Computed values

- monoclinic MnLi₂F₅ (C2/c, #15), +2% uniaxial strain along [010], other dimensions held: DFT (PBEsol) (remark: not the ground state) max. atomic spin moment ms 3.157 μB, strain energy per atom 1.338 meV per atom, σ (uniaxial, tension positive) 2.022 GPa
- tetragonal Ti₂CaEuO₆ (P4/mmm, #123): DFT (PBEsol) max. atomic spin moment ms 6.464 μB
- monoclinic CuNa₂F₄ (P2₁/c, #14), +1.5% biaxial strain in the (100) plane, other dimensions held: DFT (PBEsol) max. atomic spin moment ms 0.693 μB, strain energy per atom 1.093 meV per atom, half-trace of the in-plane stress tensor (compression negative) 1.601 GPa
- cubic cerium hexaboride (CeB₆) (Pm3̄m, #221), +0.5% uniaxial strain along [111]: DFT-LDA max. atomic spin moment ms 0.582 μB [observed: unstrained CeB6 (CaB6 type, Pm-3m): ordered moment 0.7 μB (for Ce, 1.3 K)]
- cubic MoCoSr₂O₆ (Fm3̄m, #225), at 2 GPa: DFT (PBEsol) max. atomic spin moment ms 2.570 μB
- cubic MnTiSr₂O₆ (Fm3̄m, #225): PBE+U max. atomic spin moment ms 2.990 μB
- vanadium disulfide (VS₂), 2D sheet, +2.4% biaxial strain in its plane: r2SCAN meta-GGA max. atomic spin moment ms 1.189 μB
- tetragonal Mn₂ScLa₃O₈ (P4mm, #99): PBE+U max. atomic spin moment ms 4.460 μB
- MnS (Cmc21), +1% uniaxial strain along [001]: revPBE max. atomic spin moment ms 3.851 μB [observed: unstrained MnS (α, Fm-3m): ordered moment 5 μB (for Mn, low temperature, neutron diffraction)]
- monoclinic sodium iron double molybdate (NaFeMo₂O₈) (C2/c, #15): PBE+U max. atomic spin moment ms 4.340 μB
- tetragonal VBiPb₂O₆ (P4/mmm, #123): DFT (PBEsol) (remark: not the ground state; doubtful) max. atomic spin moment ms 0.699 μB
- monoclinic VCsS₂O₆ (Cc, #9): r2SCAN meta-GGA max. atomic spin moment ms 1.860 μB
- monoclinic MnTh₂N₃ (C2/m, #12): DFT-LDA (remark: doubtful: differences from other cells or methods may come from unequal k-meshes, smearings or other settings) max. atomic spin moment ms 1.044 μB
- trigonal Mn₂CaAs₂ (P3̄m1, #164), -1% biaxial strain in the (0001) plane: DFT (PBEsol) max. atomic spin moment ms 3.436 μB
- NaNdO2 (I41/amd): r2SCAN meta-GGA max. atomic spin moment ms 2.919 μB
- cubic rubidium manganese fluoride, +2.4% biaxial strain in the (001) plane, other dimensions held: DFT (PBE) max. atomic spin moment ms 4.423 μB, half-trace of the in-plane stress tensor (compression negative) 2.977 GPa
- monoclinic NiMnP₂S₆ (C2, #5): vdW-DF-C09 max. atomic spin moment ms 4.217 μB
- Rb4Cu3FeF12 (Amm2): r2SCAN meta-GGA max. atomic spin moment ms 4.260 μB
- orthorhombic CuGdScO₄ (Cmcm, #63): HSE06 hybrid DFT max. atomic spin moment ms 6.867 μB
- tetragonal CoCs₂F₄ (I4/mmm, #139): PBE+U max. atomic spin moment ms 2.800 μB
- monoclinic Zr₂FeAgF₁₁ (C2/m, #12): PBE+U max. atomic spin moment ms 3.800 μB
- rhombohedral silver chromium diselenide (AgCrSe₂) (R3m, #160), spins ferromagnetic: LDA (VWN) max. atomic spin moment ms 2.733 μB [observed: AgCrSe2 (R3m): ordered moment 2.55 μB (for Cr, powder neutron diffraction)]
- monoclinic MnCuLi₄O₄ (P2/m, #10): HSE03 max. atomic spin moment ms 2.967 μB
- hexagonal iron phosphate (FePO₄) (P6₄22, #181): r2SCAN meta-GGA (remark: not the ground state) max. atomic spin moment ms 4.106 μB, energy relative to the P3121 phase 20.21 meV per atom [observed: FePO4 (Pnma): ordered moment 4.15 μB (for Fe, at 2 K, by neutron diffraction, on a powder)]